DFT results

| formula | symmetry | method | volume [Å³ per atom] | experiment |
|---|---|---|---|---|
| MoO$_{8}$P$_{2}$ | P1 | r2SCAN+U | 14.1 | - |
| melilite-type Be$_{2}$O$_{7}$SiY$_{2}$ | - | r2SCAN meta-GGA | 10.5 | volume = 10.50 Å³/atom (diffraction) |
| BeSe | P6$_{3}$mc | HSEsol | 16.8 | - |
| orthorhombic SmInF₆ | No. 74 | DFT (PBE) | 25.5 | - |
| Cl$_{4}$MoW | Cm | r2SCAN+U+rVV10 | 23.5 | - |
| LiOsF6 | R-3 | r2SCAN meta-GGA | 12.5 | - |
| BaLiSe$_{4}$Ta | P2/m | r2SCANh | 28.2 | - |
| chalcopyrite AgTe$_{2}$Tl | - | HSE06 hybrid DFT | 35.2 | AgTe2Tl (I-4m2): volume = 29.23 Å³/atom (diffraction) |
| K$_{2}$PdSe$_{2}$ | Immm | optB86b-vdW | 26.6 | - |
| As$_{2}$Ge$_{5}$Te | Imm2 | r2SCAN+rVV10 | 24.7 | - |
| CaRu$_{2}$Si$_{2}$ | I4/mmm | r2SCAN meta-GGA | 16.9 | - |
| BeCePt | Pnma | r2SCAN meta-GGA | 18.4 | - |
| Hf$_{2}$VW$_{3}$ | R-3m | DFT (PBE) | 17.9 | - |
| CuScSn | P6$_{3}$mc | DFT (PBE) | 19.4 | - |
| Li$_{2}$O$_{7}$SrTa$_{2}$ | I4/mmm | r2SCAN+rVV10 | 11.6 | volume = 11.83 Å³/atom (diffraction) |
| I$_{2}$La$_{2}$Sb | P-3m1 | vdW-DF-cx | 38.3 | - |